Calculated properties

| crystal | symmetry | case | theory | result | measured |
|---|---|---|---|---|---|
| 2H-AgNiO2 | P63/mmc | - | r2SCAN, from the optical spectrum | free-carrier plasma frequency ω_p 2.76 eV | - |
| F₆GaLiRb₂ | P4/mmm, tetragonal | - | DFT (r2SCAN) | density 4.29 g/cm³; formation energy ΔE_cp relative to the most competing phases 49 meV/atom; cohesive energy E_c 4.17 eV atom⁻¹ | - |
| ClI₃OSr₃ | P2₁/m, monoclinic | - | r2SCAN+rVV10 | density 4.33 g/cm³; formation energy ΔE_cp relative to the most competing phases 146 meV/atom; cohesive energy E_c 4.10 eV atom⁻¹ | - |
| TbVO₄ (terbium vanadate) | I4₁/amd, tetragonal | - | DFT (r2SCAN) | cell volume per atom 13.4 A^3/atom | volume = 13.44 Å³/atom (diffraction) |
| Br₅NaSn₂ | P2₁/m, monoclinic | - | an independent-particle absorption spectrum (r2SCAN+rVV10, shifted to HSE06's gap) | refractive-index anisotropy at 589 nm 0.116; 589 nm refractive index 2.25; computed absorption onset offset E_onset − E_g 0.09 eV | - |
| Ni₄SbSn₃Zr₄ | P-43m, cubic | - | DFT (r2SCAN) | total magnetic moment per atom 0.00 Bohr magnetons per atom | - |
| Pb2(BO3)F | P1 | - | DFT (r2SCAN) | total magnetic moment per atom 0.00 Bohr magnetons per atom | - |
| Cs2ThCl6 | P-3m1 | - | r2SCAN+rVV10 | highest Γ-point phonon frequency without LO–TO splitting 307 1/cm; dS/dΩ of the strongest Raman line within 120–400 cm⁻¹ 82.2 10⁻⁹ per cm and steradian; Raman efficiency summed over all non-longitudinal modes between 120 and 400 cm⁻¹ 150.1 10⁻⁹ per cm and steradian; area of the dominant Raman band in the 120–400 cm⁻¹ window normalised to the whole-spectrum area 25 % | - |
| Al₂Ba₂CsH₁₁ | I4/mmm, tetragonal | - | DFT (r2SCAN) | highest Γ-point phonon frequency without LO–TO splitting 1770 1/cm; wavenumber of the most intense infrared absorption band 806 1/cm; fraction of the total IR intensity in the strongest line 34 %; IR intensity of the strongest mode 10178 km/mol per formula unit; volume-normalised total infrared band strength 124.22 km/mol per Å³ | - |
| Br₆CdTl₄ | Im-3m, cubic | - | r2SCAN+rVV10 | cell volume per atom 36.4 A^3/atom | - |
| LiH₂AsO₄ (lithium dihydrogen arsenate) | Fdd2, orthorhombic | compare: mixture | RPBE against the same mixture | RPBE reaction energy for formation from the competing phases -7 meV/atom | - |
| Ag₂BaGeS₄ | I222, orthorhombic | - | r2SCAN+rVV10 | ΔE_f -0.94 eV atom⁻¹ | - |
| LuNiOsSi₂ | I-4m2, tetragonal | - | DFT (r2SCAN) | ΔE_f -0.79 eV atom⁻¹ | - |
| RbTaO₃ (rubidium tantalate) | R3m, rhombohedral | - | DFT (r2SCAN) | ΔE_f -2.82 eV atom⁻¹ | - |
| AgBiS₂ (silver bismuth sulfide) | C2/m, monoclinic | - | hybrid DFT (HSE06) | computed min. direct gap 1.67 eV | - |
| ThS2 | Fm-3m | - | DFT (r2SCAN) | cell volume per atom 24.8 A^3/atom | ThS2 (Pnma): volume = 22.29 Å³/atom (diffraction) |
| LiCaCu4 | P-6m2 | - | DFT-PBE | density 5.31 g/cm³; formation energy ΔE_cp relative to the most competing phases 2 meV/atom; cohesive energy E_c 3.04 eV atom⁻¹; DOS at E_F 0.44 per eV per atom | - |
| KPt₂Se₃ | R-3m, rhombohedral | - | DFT (r2SCAN) | ε_∞ 9.11 | - |
| LaBiSe | P4/nmm | - | DFT (r2SCAN) | cell volume per atom 29.8 A^3/atom | - |
| Ba₂TiO₄ (barium orthotitanate) | Fmm2, orthorhombic | - | r2SCAN, for one domain at 0 K | absolute c-axis piezoelectric strain coefficient d_33 27.8 pC/N | - |
| K₄Sn₅ | I4mm, tetragonal | - | DFT (r2SCAN) | ΔE_f -0.20 eV atom⁻¹ | - |
| CrSCl (chromium sulfide chloride) | I4₁md, tetragonal | - | r2SCAN+rVV10 | cell volume per atom 19.6 A^3/atom | - |
| Lu₂O₂Sb | I4/mmm, tetragonal | - | r2SCAN+rVV10 | principal plasma energy ratio ħω_p,mid/ħω_p,max 1 | - |
| Li2MnWO6 | R3 | - | DFT (r2SCAN) | density 5.73 g/cm³; cohesive energy E_c 5.40 eV atom⁻¹ | - |